Simulation summary

Ba₇ZnFe₈As₁₆O₄₄ (#6) by r2SCAN+U => largest atomic magnetic moment 3.73 μB, saturation magnetisation μ_0M_s 0.00 T, energetic preference for ferromagnetism over the lowest-lying alternative ordering -177 meV per magnetic atom
Fe₅Ni₇ (#12) by r2SCAN => largest atomic magnetic moment 3.10 μB, saturation magnetisation μ_0M_s 1.72 T, magnitude of the spin polarisation P at the Fermi energy 52 %, energetic preference for ferromagnetism over the lowest-lying alternative ordering 57 meV per magnetic atom
Ca₁₃Pb₂Ti₁₅Tc₂O₄₈ (#1) by r2SCAN (remark: the magnetic order is undecided) => largest atomic magnetic moment 3.33 μB, saturation magnetisation μ_0M_s 0.03 T, energetic preference for ferromagnetism over the lowest-lying alternative ordering -3 meV per magnetic atom
Eu₂B₂O₅ (#14) by r2SCAN => largest atomic magnetic moment 6.73 μB, saturation magnetisation μ_0M_s 1.35 T, energetic preference for ferromagnetism over the lowest-lying alternative ordering 1 meV per magnetic atom
Sr2NiO4 (I4/mmm) by r2SCAN (remark: the magnetic order is undecided) => largest atomic magnetic moment 0.52 μB, saturation magnetisation μ_0M_s 0.08 T, magnitude of the spin polarisation P at the Fermi energy 76 %, energetic preference for ferromagnetism over the lowest-lying alternative ordering 1 meV per magnetic atom
Mn₂CoBe₃ (#194) by r2SCAN => largest atomic magnetic moment 3.33 μB, saturation magnetisation μ_0M_s 0.00 T, magnitude of the spin polarisation P at the Fermi energy 0.00 %, energetic preference for ferromagnetism over the lowest-lying alternative ordering -165 meV per magnetic atom
AgAl₃₁O₄₈ (#146) by r2SCAN (remark: the magnetic order is undecided) => largest atomic magnetic moment 0.77 μB, saturation magnetisation μ_0M_s 0.03 T, energetic preference for ferromagnetism over the lowest-lying alternative ordering 0.0 meV per magnetic atom
CoTi₂Ta₃O₁₂ (#35) by r2SCAN => largest atomic magnetic moment 2.52 μB, saturation magnetisation μ_0M_s 0.00 T, energetic preference for ferromagnetism over the lowest-lying alternative ordering -2.9 meV per magnetic atom
Sc6Ta2C7 (C2/m) by r2SCAN (remark: the magnetic order is undecided) => largest atomic magnetic moment 0.03 μB, saturation magnetisation μ_0M_s 0.05 T, magnitude of the spin polarisation P at the Fermi energy 23 %
Pd₁₅Se₂ (#65) by r2SCAN (remark: the magnetic order is undecided) => largest atomic magnetic moment 0.42 μB, saturation magnetisation μ_0M_s 0.06 T, magnitude of the spin polarisation P at the Fermi energy 29 %, energetic preference for ferromagnetism over the lowest-lying alternative ordering 0.0 meV per magnetic atom
Ca₂LaV₂O₇ (#36) by r2SCAN => largest atomic magnetic moment 1.08 μB, saturation magnetisation μ_0M_s 0.00 T, magnitude of the spin polarisation P at the Fermi energy 0.00 %, energetic preference for ferromagnetism over the lowest-lying alternative ordering -11 meV per magnetic atom
ZnNbF₆ (#148) by r2SCANh (remark: the magnetic order is undecided) => largest atomic magnetic moment 0.48 μB, saturation magnetisation μ_0M_s 0.00 T, energetic preference for ferromagnetism over the lowest-lying alternative ordering 0.0 meV per magnetic atom
CaIrO₃ (#63) by r2SCAN (remark: the magnetic order is undecided) => largest atomic magnetic moment 0.41 μB, saturation magnetisation μ_0M_s 0.00 T, energetic preference for ferromagnetism over the lowest-lying alternative ordering -2 meV per magnetic atom; vs observed: saturation moment per atom 0.008 μB (polycrystal, 5 K, SQUID magnetometry)
Ni₃₇Ir₂O₄₀ (#2) by r2SCAN+U => largest atomic magnetic moment 1.66 μB, saturation magnetisation μ_0M_s 0.03 T, energetic preference for ferromagnetism over the lowest-lying alternative ordering -96 meV per magnetic atom
CuTcO4 (P21/c) by r2SCAN => largest atomic magnetic moment 0.49 μB, saturation magnetisation μ_0M_s 0.00 T
Fe₃Co₄Zn (#141) by r2SCAN => largest atomic magnetic moment 2.98 μB, saturation magnetisation μ_0M_s 1.88 T, magnitude of the spin polarisation P at the Fermi energy 42 %, energetic preference for ferromagnetism over the lowest-lying alternative ordering 250 meV per magnetic atom